First-principles data

When Cd1 Co1 Se2 (space group P-4m2, no. 115) is calculated with optB88-vdW (remark: not the ground state), the net magnetic moment μ is 0.7 μ_B/atom.
We ran B3LYP on Cd1 In1 P1 S1 (space group R3m, no. 160) and found that its average volume per atom is 27 Å^3/atom.
We ran DFT-r2SCAN on Cu1 Lu1 P2 (space group P4/nmm, no. 129) and found that its average volume per atom is 16 Å^3/atom.
We ran DFT-r2SCAN on Cr1 S4 Ti4 (space group I4/m, no. 87) (constrained to the V4CrS4 lattice) and found that its average nearest-neighbor distance is 2.382 angstrom and its ⟨d_NN⟩ (Ti site, 7-fold coordination) is 2.444 angstrom.
We ran r2SCAN+rVV10 on Al2 Ga2 N3 P1 (space group Cm, no. 8) and found that its average volume per atom is 13 Å^3/atom.
When Al4 Co2 Ni1 Ru1 (space group Pmm2, no. 25) is calculated with optB88-vdW, the net magnetic moment μ is 0.0 μ_B/atom.
When BaSrAu2O8 (space group P1) is calculated with evGW0@PBEsol, the theoretical direct band gap is 2.296 eV.
We ran B1WC on C9Fe3O9Te2 (space group P-1) (at 1 GPa) and found that its theoretical direct band gap is 2.837 eV.
When Au2 Co1 Ni1 Sn8 (space group Fmmm, no. 69) is calculated with DFT-r2SCAN, the a-axis lattice constant is 8.985 angstrom, the length of lattice vector b is 9.042 angstrom, the lattice constant c is 13.25 angstrom, the mass density is 9.017 g/cm^3 and the average nearest-neighbor distance is 2.743 angstrom.
We ran SevenNet-0 (machine-learned potential) on Ir4Co5Ni (space group P4/mmm) and found that its elastic constant C44 is 97.30 GPa, its Poisson's ratio (Hill) is 0.367, its isotropic aggregate V_P is 4.537 km s⁻¹, its S-wave velocity of the polycrystalline material is 2.081 km s⁻¹ and its elastic-constant Debye temperature T_D is 303.0 K.
We ran DFT-r2SCAN on Hf2 Ir1 Pd1 Si2 (space group Pmc21, no. 26) and found that its DOS near E_F (about ±0.4 eV) is 0.478 states/eV per atom and its relative energy E_rel (reference: P21/c ordering) is 13.30 meV/atom.
We ran HISS on Ca8 Co1 (space group Fm-3m, no. 225) and found that its theoretical bandgap energy is 0.0 eV.
Experimentally, unstrained SrAl2O4 (P21) has an optical gap of 6.5 eV (onset of fundamental absorption in VUV spectra). When monoclinic SrAl2O4 ((100) biaxial strain, ε_∥ = -1.5%, ε_⊥ = 0) is calculated with DFT-PBEsol, the theoretical bandgap energy is 4.3 eV.
When Pd3 S1 Se4 Te1 (space group P3m1, no. 156) is calculated with PET-MAD-S 1.6 (machine-learned potential) (remark: doubtful: it includes the strain energy of another functional's geometry), the E_form is -0.3 eV/atom.
We ran DFT-HSE06 on Cu2HgTiS4 (space group I-42m) (+2.25% uniaxial strain along [100]) and found that its lattice constant c is 10.63 angstrom, its mass density is 5.107 g/cm^3, its average nearest-neighbor distance is 2.325 angstrom, its shortest Hg nearest-neighbour distance is 2.559 angstrom, its distance from mercury to the furthest atom in its first coordination sphere is 2.559 angstrom and its mean ε_trans is -0.935 %.
When Hf1 Li1 Nb1 O6 Sr1 (space group F-43m, no. 216) is calculated with WC, the average volume per atom is 13 Å^3/atom.
We ran DFT-r2SCAN on As3 Ga4 In1 P2 (space group Imm2, no. 44) and found that its effective mass of electrons is 0.07 m₀.
We ran optB88-vdW on B19 WIr (space group Pmma) (+2.4% uniaxial strain along [001]) and found that its DOS near E_F (about ±0.2 eV) is 0.682 states/eV per atom.
When Mn1 Mo2 (space group I4/mmm, no. 139) (constrained to the Nb2Mn lattice) is calculated with TPSS, the DOS near E_F (about ±0.2 eV) is 1.177 states/eV per atom, the Fermi velocity averaged over the Fermi surface is 2.893 10⁵ m/s, the spin polarization near the Fermi level is 47.39 % and the largest atomic spin magnetic moment is 2.802 μB.
We ran GAM on Cr5Al2CN2 (space group R-3m) (spins ferromagnetic) and found that its DOS near E_F (about ±0.4 eV) is 0.708 states/eV per atom, its spin polarization near the Fermi level is 31.59 % and its largest atomic spin magnetic moment is 2.525 μB.
When Co2 Cu2 Mo1 Ti3 (space group P4mm, no. 99) is calculated with SevenNet-l3i5 (machine-learned potential), the E_form is -0.1 eV/atom.
We ran PET-OMat-S (machine-learned potential) on Hg3 Se2 Te2 Zn1 (space group R3m, no. 160) and found that its min. optical phonon freq. at Γ (imag. as negative) is 16.99 cm⁻¹.
We ran DFT-HSE06 on Sr3Au2Sn3Pb (space group P-1) (P1 order with 0% unlike pairs) (remark: doubtful: it includes the strain energy of another functional's geometry) and found that its relative energy taking the Cm atomic ordering with 33% unlike-species pairs as zero is -0.339 meV/atom.
When C4 Mo1 Nb2 Ta1 (space group P1, no. 1) (P1-type ordering) is calculated with PET-MAD-S 1.6 (machine-learned potential) (remark: doubtful: the cells may differ in a second way, such as a distortion that only some of them made, so their differences needn't come from the stated change), the relative energy E_rel (reference: C2/m ordering) is -12.04 meV/atom.